DFT results

crystal & symmetry & system & theory & remark & result & lab value \\
\hline
tetragonal HfO$_{2}$ & - & (001) plane strained biaxially by +1% & WC & - & theoretical direct gap E$_{g}$,dir 4.512 eV & unstrained HfO2 (phase not stated): smallest direct gap 5.9 eV \\
GaAl2P2As & Cm & +2% biaxial strain in the (001) plane & RPBE & - & theoretical band-gap energy 1.42 eV & - \\
CuGaSiO4 & Cc & -0.5% biaxial strain in the (001) plane & PBE & - & reciprocal of the direction-averaged inverse hole effective mass 3.631 m_e; energy difference ΔE with respect to the unstrained lattice 0.279 meV/atom; mean biaxial stress (tension positive) -0.773 GPa & - \\
VSe2 & P-3m1 & on the lattice of SnSe2 & r2SCAN+rVV10 & - & net spin moment 0.39 μB per atom & - \\
NiO$_{2}$ & Fd-3m & - & PBE+D3(BJ) & - & G$_{H}$ 59.61 GPa; VRH Young's modulus 150.2 GPa; relative energy vs. the R-3m polymorph -3.54 meV/atom & - \\
4H-SiC & - & (0001) plane strained biaxially by +3.6% & r²SCAN & - & volume 11.1 Å³ per atom & unstrained SiC (R3m): volume 10.36 Å³/atom (diffraction) \\
L10 TiRh & - & (110) plane strained biaxially by -2% & revTPSS & - & volume 14.3 Å³ per atom & unstrained TiRh (P4/mmm): volume 14.95 Å³/atom (diffraction) \\
TaMo2 & P-3m1 & - & MS2 & doubtful: it includes the strain energy of another functional's geometry & enthalpy of formation -0.11 eV/atom & - \\